Computed values

BiPbGeTaO<sub>6</sub> in F-43m | PBE | E<sub>f</sub> -1.38 eV atom⁻¹
Mn3InO6 in R3 | PBEsol (remark: not the ground state) | atomic volume 10.6 Å³/atom
Cu<sub>2</sub>ClBr in P3m1 | LDA | atomic volume 19.2 Å³/atom
WTiO4 in Cmmm, -1.5% biaxial strain in the (001) plane | PBEsol | longest Ti–X distance (X = first-shell neighbor) 1.970 Å | strain component in the direction normal to (001) 1.454 %
GaAlSb2 in R3m | PBE | calculated minimum direct band gap 0.153 eV
MgZn<sub>2</sub>O<sub>3</sub> in P3m1, +1.5% biaxial strain in the (0001) plane | GW (G0W0@PBE) | calculated energy band gap 2.44 eV [lab value: MgZn2O3 (alloy, P63mc): band gap = 3.99 eV (film, optical transmission)]
Au<sub>3</sub>Ag<sub>2</sub>In<sub>2</sub>Sb<sub>3</sub> in C2/m | PBE | E<sub>f</sub> 0.06 eV atom⁻¹
Hf3ZrO8 in I-42m | SevenNet-l3i5 (machine-learned potential) | atomic volume 11.4 Å³/atom